{"compound": "CaMg2", "space_group": "P63/mmc", "method": "r2SCAN", "minimum over directions of the r2SCAN phonon-limited resistivity ρ at 300 K [μΩ-cm]": 10.87, "ratio of the largest to the smallest principal resistivity calculated with r2SCAN": 1.11, "electrical resistivity due to phonon scattering at 77 K, calculated with Ziman's formula and the r2SCAN functional [μΩ-cm]": 1.64, "phonon-limited temperature coefficient of resistivity α (r2SCAN, 300 K) [% per K]": 0.37, "τ_Drude(300 K) [fs]": 23.3, "ħω_p (r²SCAN) [eV]": 4.24}
{"compound": "fluorite-type LaH2", "space_group": "Fm-3m", "expt.": "LaH2 (Fm-3m): plasma energy = 3.88 eV (film, ellipsometry)", "method": "r2SCAN", "minimum over directions of the r2SCAN phonon-limited resistivity ρ at 300 K [μΩ-cm]": 21.14, "ratio of the largest to the smallest principal resistivity calculated with r2SCAN": 1, "electrical resistivity due to phonon scattering at 77 K, calculated with Ziman's formula and the r2SCAN functional [μΩ-cm]": 3.68, "phonon-limited (1/ρ)(dρ/dT) at T = 300 K [% per K]": 0.39, "τ_Drude (300 K, r2SCAN) [fs]": 14.7, "ħω_p (r²SCAN) [eV]": 3.97}